ZrNi6Si4 [P-6m2], Ga substituting for Si (6-fold site), 1 in 12
functional: r²SCAN
density of electronic states g(E) within roughly 0.4 eV on either side of the Fermi level: 0.483 states/eV per atom

Hf-Pt-Ga compound HfPt6Ga [P4/mmm, no. 123]
functional: HSE06
density of electronic states g(E) within roughly 0.4 eV on either side of the Fermi level: 0.389 states/eV per atom

Ga2TeSe [P63mc], sheet, 3 layers
functional: r2SCAN+D3(BJ)
calculated lowest direct bandgap: 1.046 eV
measured: GaTe0.5Se0.5 (alloy, monoclinic, C2/m): band gap 1.8 eV (nanostructure, photoluminescence)

Ca-Zn-Al compound CaZn4Al2 [I4/mmm, no. 139], neutral vacancy on the Zn sublattice (V_Zn), relative to the pure elements, supercell of 28 atoms
functional: r²SCAN
E_form: 0.12 eV

Ti-Cu-In compound TiCu5In2 [P4/mmm, no. 123]
functional: PBEsol
density of electronic states g(E) within roughly 0.4 eV on either side of the Fermi level: 0.428 states/eV per atom

Y-Pt-Zn compound Y5PtZn4 [P4/mmm, no. 123], (110) face, 5.0 Å thin film
functional: HSE06
workfunction: 3.32 eV

HfZr4In [P2/m]
functional: r2SCAN+SOC
mean atomic volume: 22.6 Å3/atom

Sr-Ni-Cu compound Sr3Ni4Cu4 [I-42m, no. 121], Au incorporated on the Cu sublattice (Au_Cu), 1 in every 12 substituted
functional: HSE06
density of electronic states g(E) within roughly 0.4 eV on either side of the Fermi level: 0.257 states/eV per atom

Al2SbP [I-42d, no. 122]
functional: SevenNet-0 (machine-learned potential)
enthalpy of formation: -0.30 eV/atom

Ir3Co [P-6m2], (11-20) surface, 4.0 Å film
functional: optB88-vdW
workfunction: 4.60 eV

Cu2ZnSnSeTe3(010) [Cm, no. 8], 12.7 Å thin film
functional: PBEsol
E_surf: 0.49 J/m2

indium gallium aluminum arsenide (In2GaAl2As5) [C2, no. 5], (100) face, 13.9 Å thin film
functional: HSE06
calculated lowest direct bandgap: 1.669 eV

InGa3N2Sb2(010) [Cm, no. 8], 9.5 Å thin film
functional: r²SCAN
average nearest-neighbor distance: 2.138 angstrom
film thickness measured between the outermost atomic centers: 8.880 angstrom
minimum distance between any two atoms: 1.856 angstrom

barium gold zinc germanide (BaAuZn2Ge) [I4mm, no. 107], neutral Zn-on-Ge antisite (Zn_Ge), relative to the pure elements, supercell of 25 atoms
functional: PET-OMat-S (machine-learned potential)
E_form: 0.54 eV

barium zirconium tantalum oxide (Ba3Zr2TaO9) [P-3m1, no. 164], Y incorporated on the Zr sublattice (Y_Zr), 1 in every 4 substituted
functional: r²SCAN
density of electronic states g(E) within roughly 0.4 eV on either side of the Fermi level: 0.147 states/eV per atom

Co2B [I4/mcm], (100) surface, 4.9 Å film
functional: HISS
remark: doubtful
workfunction: 3.58 eV

manganese zinc carbide (Mn3ZnC) [Pm-3m, no. 221], P incorporated on the C sublattice (P_C), 25% P-doped
functional: r²SCAN
density of electronic states g(E) within roughly 0.4 eV on either side of the Fermi level: 0.569 states/eV per atom
electron spin polarization in an energy window around E_F: -6.11 %
net spin magnetisation per cell: 35.57 μB
maximum site-projected spin moment: 3.191 μB

wurtzite-stannite Ag2HgSnS4, Se incorporated on the S sublattice (Se_S) (site 2 of 3), 1 in every 16 substituted
functional: r²SCAN
a: 8.078 angstrom
unit-cell edge length b: 7.244 angstrom
c-axis lattice parameter: 6.816 angstrom
mean dopant-site bond length (CN = 4): 2.638 angstrom
per-atom volume change ΔV/V_0: 0.766 %

NiAs-type TiSe [P63/mmc], Re substituting for Ti, 1 in 18
functional: MS1
remark: doubtful: it includes the strain energy of another functional's geometry
substitutional energy: 3.86 eV

silver tin selenide (Ag4Sn2Se5) [P-1, no. 2], P incorporated on the Se sublattice (P_Se) (next to 6 Sn), 1 in every 15 substituted
functional: PBEsol
density of electronic states g(E) within roughly 0.4 eV on either side of the Fermi level: 0.456 states/eV per atom

In3Se2S2(110) [C2/m, no. 12], 14.8 Å thin film
functional: r²SCAN
average nearest-neighbor distance: 2.593 angstrom
film thickness measured between the outermost atomic centers: 13.87 angstrom
minimum distance between any two atoms: 2.452 angstrom

orthorhombic ferrous disulfide
functional: PBEsol+DMFT
calculated E_g: 0.93 eV

Ir-Cu-Al compound IrCu2Al9 [P4/mmm, no. 123], neutral vacancy on the Cu sublattice (V_Cu), relative to the pure elements, supercell of 48 atoms
functional: optB88-vdW
remark: doubtful: it includes the strain energy of another functional's geometry
E_form: 0.39 eV

Ru-Co-Al compound Ru3CoAl4 [P4/mmm, no. 123], Ga incorporated on the Co sublattice (Ga_Co), 1 in every 4 substituted
functional: rVV10
density of electronic states g(E) within roughly 0.4 eV on either side of the Fermi level: 0.648 states/eV per atom

TiTa [Cmmm], (100) surface, 9.3 Å film
functional: PBEsol
density of electronic states g(E) within roughly 0.2 eV on either side of the Fermi level: 1.748 states/eV per atom

LiAlSe2 [Pna21], (010) surface, 4.1 Å film
functional: revTPSS
remark: doubtful: it includes the strain energy of another functional's geometry
E_surf: 0.25 J/m2

manganese gallium germanide (MnGaGe) [P4/nmm, no. 129], Si incorporated on the Ge sublattice (Si_Ge), 1 in every 8 substituted
functional: PET-OMat-S (machine-learned potential)
substitutional energy: -0.23 eV

vanadium germanide (V5Ge) [Cmmm, no. 65], (100) face, 6.2 Å thin film
functional: HSE06
calculated E_g: 0.00 eV

vanadium sulfide (V5S4) [I4/m, no. 87], (101) face, 5.9 Å thin film
functional: r²SCAN
calculated E_g: 0.00 eV

Mg-Pt-Al compound MgPt5Al2 [I4/mmm, no. 139], (100) face, 10.0 Å thin film
functional: r²SCAN
E_surf: 1.79 J/m2

AuInBi [P63mc], (11-20) surface, 9.0 Å film
functional: PBEsol
remark: doubtful
workfunction: 3.95 eV

SrRhBi [P21/m], (010) surface, 11.3 Å film
functional: r²SCAN
average nearest-neighbor distance: 2.775 angstrom
film thickness measured between the outermost atomic centers: 9.153 angstrom
minimum distance between any two atoms: 2.642 angstrom